Calculated properties

Task: estimate the DFT-r2SCAN result for tetragonal HfTiCo2Ir2Ga2 (P-4m2, tetragonal).
Answer: cell volume per atom 14.2 Å³ per atom

Task: estimate the DFT-r2SCAN result for tetragonal V3Cr2 (I4/mmm, tetragonal).
Answer: cell volume per atom 12.6 Å³ per atom

Task: estimate the r2SCAN+rVV10 result for Tl2Hg3Te4 (C2/c).
Answer: cell volume per atom 32.2 Å³ per atom
When it is measured, the volume is 31.42 Å³/atom (293 K, diffraction).

Task: estimate the DFT-r2SCAN result for orthorhombic YMgAl4 (Immm, orthorhombic).
Answer: cell volume per atom 19.9 Å³ per atom

Q: What does DFT-r2SCAN give for tetragonal MgAu6Sn (P4/mmm, tetragonal)?
A: The cell volume per atom is 18.2 Å³ per atom.

Q: What does DFT-r2SCAN give for Pd3Cu2Ag3 (Immm)?
A: The cell volume per atom is 14.9 Å³ per atom.

Task: estimate the DFT-r2SCAN result for SrMgPd2In4 (Amm2).
Answer: cell volume per atom 22.6 Å³ per atom

Task: estimate the DFT-r2SCAN result for monoclinic ZrVAs (P21/m, monoclinic).
Answer: cell volume per atom 16.7 Å³ per atom

Task: estimate the r2SCAN+U result for inverse spinel magnesium ferrite (Imma, orthorhombic).
Answer: cell volume per atom 10.5 Å³ per atom
In the lab, MgFe2O4 (P4122) shows a volume of 9.98 Å³/atom (diffraction).

Q: What does r2SCAN+rVV10 give for orthorhombic Sn6Br5Cl7 (Amm2, orthorhombic)?
A: The cell volume per atom is 33.1 Å³ per atom.

Task: estimate the DFT-r2SCAN result for triclinic Li3CuB3O7 (P-1, triclinic).
Answer: cell volume per atom 9.7 Å³ per atom

Q: What does DFT-r2SCAN give for tetragonal Pd2HfIn (P4/mmm, tetragonal)?
A: The cell volume per atom is 18.1 Å³ per atom.

Task: estimate the r2SCAN+rVV10 result for triclinic C3H12NNaO8P2 (P-1, triclinic).
Answer: cell volume per atom 8.8 Å³ per atom
Experiment gives it a volume of 8.98 Å³/atom (120 K, diffraction).

Task: estimate the DFT-r2SCAN result for cubic barium orthotellurate (Fm-3m, cubic).
Answer: cell volume per atom 17.2 Å³ per atom

Task: estimate the r2SCAN+rVV10 result for monoclinic Y6Rh2Te3S (C2/m, monoclinic).
Answer: cell volume per atom 26.0 Å³ per atom

Q: What does DFT-r2SCAN give for LiAc4RhO8 (Cmmm)?
A: The cell volume per atom is 16.1 Å³ per atom.